Calculated properties

* CsBaI3 (Pnma): r²SCAN formation enthalpy -2.0 eV/atom
* Zr2FeAl3 (R-3m): r²SCAN root mean square Fermi velocity 3.29 10⁵ m/s, Drude plasma frequency for E ∥ a 3.16 eV, b-axis plasma frequency 3.16 eV, c-axis plasma frequency 4.22 eV
* Sr2MgSb2 (P42/mcm): HSE computed energy gap 0.8 eV
* VO(HCO2)2 (P42_12): r2SCAN+U+rVV10 mass per unit volume 2.08 g/cc, E_hull (compound itself excluded from the hull) 140 meV atom⁻¹
* MoCrB2 (I4_1md), (001) facet, non-spin-polarized: DFT-LDA E_surf 3.5 J/m^2
* Rb4Nb9O16 (Fmm2): r²SCAN atomic volume 14 A^3/atom
* RbKMgSnS4 (I222): r²SCAN mass per unit volume 3.14 g/cc, E_hull (compound itself excluded from the hull) 17 meV atom⁻¹, cohesive energy 3.51 eV/atom
* MoFeSi2 (P2_1): r²SCAN atomic volume 13 A^3/atom
* Cs3BiTe3 (P2_13): HSE computed energy gap 2.2 eV
* HgBeTe2 (I-42d), hydrogen interstitial (H(i)): r2SCAN+rVV10, against HSE06's band edges E_f(H_i⁺, EF = E_VBM) 1.12 eV
* NaGeSi2BO8 (P-1): r2SCAN+rVV10 formation enthalpy -2.6 eV/atom
* Mg3CTe (Pm-3m): HSE06 with spin-orbit coupling HSE06 direct–fundamental gap difference including SOC 0.00 eV, spin–orbit lowering of the HSE06 gap Eg 0.14 eV
* CsBeScSe3 (Cmcm), arsenic substitutional on selenium (As(Se)): the study of a defect (r2SCAN, along one configuration coordinate) full width at half height of the defect luminescence band at 300 K 0.43 eV, defect Huang-Rhys factor S 15.8
* Cd2SiTe4 (I-4): HSE06+D3 computed energy gap 1.9 eV
* NaInS2 (R-3m), (10-14) facet, against: water: r²SCAN semi-local DFT ionization potential (IP) 5.71 eV, electron affinity at the semilocal level 3.40 eV
* Hf2TaW3 (P-3m1), (20-21) surface: r²SCAN work function Φ 3.6 eV
* Ba9Sn11O30 (P1): r²SCAN magnetic moment per atom 0.0 μB per atom
* MgHf(BO3)2 (R-3): HSE computed smallest valence-to-conduction band separation at the same k-point 6.95 eV
* chalcopyrite CuBSe2 (I-42d): HSE06 with spin-orbit coupling where it matters, at 300 K hole density-of-states effective mass (HSE06) 0.52 m0
* silver tellurite (P2_1/c): HSEsol atomic volume 15 A^3/atom; vs measured: volume 15.13 Å³/atom (diffraction)
* Ra2BaSrRu2O9 (P6_3/mmc): r²SCAN maximum magnetic moment on an individual atom 1.42 μB, magnetization 0.00 T, energy of the lowest non-ferromagnetic order relative to the ferromagnetic state -54 meV per magnetic atom
* BaAc2Al2TiO9 (Cmmm): r²SCAN modulus of rigidity (G) 123 GPa, Young's modulus of elasticity 305 GPa
* BiNbO4 (P2/c), (11-1) surface: r²SCAN E_surf 0.4 J/m^2
* RbBaSbO4 (Pnma): r²SCAN formation enthalpy -2.1 eV/atom
* Ti4NiCd2 (I4/mmm), (001) facet: r²SCAN E_surf 0.9 J/m^2
* CoNi7Si8 (P-1), (-111) facet: the study of adsorption in HSE06 (starting from r2SCAN's structures) chlorine adsorption energy calculated with the HSE06 hybrid functional -1.38 eV
* K2Pb2O3 (I213), (310) surface: r²SCAN E_surf 0.5 J/m^2
* CsLiY2Ge2S6 (R-3): r2SCAN+rVV10 formation enthalpy -1.4 eV/atom
* Rh6InAl4Sn (Pmmm), (001) facet, sites: 2: the study of adsorption in the RPA (on RPBE's orbitals and structures) ΔE_RPA(top − best non-top site) for CO 0.04 eV
* Na3NbS4 (P-42_1c), (101) facet: r2SCAN+rVV10 (remark: may be polar) E_surf 0.6 J/m^2
* LiAlGe2Se4 (P2_1/c): r2SCAN+D4 formation enthalpy -0.7 eV/atom
* Zn2GeO4 (P4122): r2SCAN+U, scaled to measurement Mn²⁺ luminescence energy from r2SCAN+U 2.39 eV